First-principles data

We ran r²SCAN on Mg substituting for Ti (site 2 of 3) in Ti4Mo4C5 (Cm) (1 in 8) and found that its substitution energy is 1.80 eV.

When an antimony atom occupying a germanium lattice site in tetragonal GeSiC2 (P-4m2, tetragonal) (on 1 of 8 sublattice sites) is calculated with r2SCAN+D3(BJ) (remark: doubtful: it includes the strain energy of another functional's geometry), the substitution energy is 3.12 eV.

We ran GGA-PBEsol on hexagonal HfN (P63/mmc, hexagonal) and found that its volume is 11.3 Å³ per atom. In the lab, HfN (Fm-3m) shows a volume of 11.53 Å³/atom (diffraction).

We ran GGA-PBE on an aluminum atom occupying a silicon lattice site (site 5 of 6) in rhombohedral Ge2Si3 (R3m, rhombohedral) (on 1 of 24 sublattice sites) and found that its lattice constant a is 3.952 Å, its lattice constant c is 48.56 Å, its mean distance from the doped site to its 4 nearest neighbours is 2.459 Å and its change in volume per atom is 0.540 %.

When Rb2CaCdCl6 (P4/mmm) is calculated with RPBE (remark: doubtful), the hole mass (harmonic mean over directions) is 2.012 m_e.

We ran r²SCAN on the monoclinic SnSi5C2 (010) surface (Cm, monoclinic) (3.6 Å thick layer) (remark: doubtful: it includes the strain energy of another functional's geometry) and found that its surface energy is 0.94 J/m².

When triclinic Ge6S2SeTe3 (P1, triclinic) is calculated with GGA-PBEsol, the lattice constant a is 4.002 Å, the lattice constant b is 6.860 Å and the lattice constant c is 10.87 Å.

We ran GGA-PBE on Sn substituting for Nb in Nb (Im-3m) (1 in 32) and found that its substitution energy is -0.66 eV.

When hexagonal Zr2Ti3Nb (P-6m2, hexagonal) is calculated with GGA-PBEsol, the density of states within about 0.4 eV of the Fermi level is 1.276 states/eV per atom.

We ran DFT-LDA on the tetragonal Fe2Si (001) surface (I4/mmm, tetragonal) (13.2 Å thick layer) and found that its work function is 4.56 eV.

When monoclinic SnGeSi4O12 (C2, monoclinic) is calculated with rigid-ion Morse (force field), the shear modulus (Hill average) is 23.53 GPa, the Young's modulus (Hill average) is 55.97 GPa, the highest zone-centre vibration of the computed cell is 1039 cm⁻¹, the energy of mixing from GeSi2O6 and SnSi2O6 in the C2 structure is 6.655 meV/atom, the Poisson's ratio (Hill average) is 0.189 and the longitudinal speed of sound in a polycrystal is 4.378 km/s.

When a neutral vacancy on the silicon sublattice (site 8 of 8) in monoclinic Sn3Si4 (Cm, monoclinic) (supercell of 42 atoms) is calculated with GGA-PBEsol, the density of states within about 0.4 eV of the Fermi level is 0.204 states/eV per atom.

We ran r²SCAN on BaSrHf2O6 (P4/mmm) and found that its volume is 14.1 Å³ per atom.

We ran GGA-PBEsol on Hf2TaNbC4 (P2/m) and found that its density of states within about 0.4 eV of the Fermi level is 0.283 states/eV per atom.

We ran HSE06@PBE on a (10-10)-oriented film of GaSb (roughly 11 Å in thickness, outermost Sb sites occupied by P) and found that its ionization potential is 5.17 eV.

When a neutral vacancy on the germanium sublattice (next to 1 Ge and 3 Si) in rhombohedral SiGe (R3m, rhombohedral) (biaxial ε_∥ = +0.5% in (0001) ({111} in cubic indices), 32 atoms/cell) is calculated with GGA-PBEsol, the mean outward shift of the defect site's first shell of neighbours is -0.247 Å and the largest shift of a host atom is 0.435 Å.

When the orthorhombic WMoO5 (010) surface (Amm2, orthorhombic) (9.3 Å thick layer) is calculated with vdW-DF2 (remark: doubtful: it includes the strain energy of another functional's geometry), the surface energy is 0.75 J/m².

When trigonal Ge4Si3C (P3m1, trigonal) is calculated with GGA-PBE, the calculated band gap is 0.00 eV.

When the tetragonal Zr5Te4 (110) surface (I4/m, tetragonal) (7.6 Å thick layer) is calculated with r²SCAN, the density of states within about 0.2 eV of the Fermi level is 0.428 states/eV per atom.

We ran SevenNet-l3i5 (machine-learned potential) on triclinic MgCdHg3ZnTe6 (P1, triclinic) and found that its transverse speed of sound in a polycrystal is 1.413 km/s and its elastic Debye temperature is 144.1 K.

When a neutral Co vacancy in FeCoB2 (Pmn21) (32-atom cell) is calculated with GGA-PBE, the mean outward shift of the defect site's first shell of neighbours is -0.019 Å and the largest shift of a host atom is 0.059 Å.

When the monoclinic Si2CGe (010) surface (Cm, monoclinic) (3.5 Å thick layer) is calculated with GGA-PBEsol, the electron affinity is 4.09 eV.

We ran spline MEAM (force field) on the bcc Mo (110) surface (6.7 Å thick layer) and found that its surface energy is 2.63 J/m². In experiments on Mo (Im-3m), the mean surface energy is 2.6 J/m².

When alpha-As2Te3 (C2/m, monoclinic) is calculated with HSE06@PBE, the calculated band gap is 0.78 eV. When it is measured, the band gap is 1.0 eV (monoclinic, 0 K).